First-principles data

r2SCAN meta-GGA predicts that monoclinic Sr3RhO6 [C2/m] has an average volume per atom of 14.7 Å³/atom.
r2SCAN meta-GGA predicts that tetragonal TaNbMn2 [P4/mmm] has an average volume per atom of 14.2 Å³/atom.
r2SCAN meta-GGA gives hexagonal RbKRh2O4 [P-6m2] an average volume per atom of 13.0 Å³/atom.
r2SCAN+rVV10 predicts that monoclinic AgSeCl5 [C2/c] has an average volume per atom of 26.4 Å³/atom.
r2SCAN meta-GGA gives rhombohedral Ti6MoAl [R-3m] an average volume per atom of 16.9 Å³/atom.
r2SCAN+rVV10 gives C7H5N5 [P21/m] an average volume per atom of 10.0 Å³/atom. Measurements on it find a volume of 10.90 Å³/atom (296 K, diffraction).
r2SCAN meta-GGA predicts that tetragonal Ca3MgS4 [P4/mmm] has an average volume per atom of 21.9 Å³/atom.
r2SCAN meta-GGA predicts that trigonal ErLu2N3 [P-3m1] has an average volume per atom of 13.5 Å³/atom.
r2SCAN meta-GGA gives cubic MnRh3S4 [P-43m] an average volume per atom of 19.5 Å³/atom.
r2SCAN+U gives tetragonal Ba3MnTa4O15 [P4/mbm] an average volume per atom of 13.4 Å³/atom.
r2SCAN meta-GGA predicts that CaNpZrO6 [P-31c] has an average volume per atom of 14.5 Å³/atom.
r2SCAN meta-GGA gives orthorhombic Y3Ga3Ge [Imm2] an average volume per atom of 22.4 Å³/atom.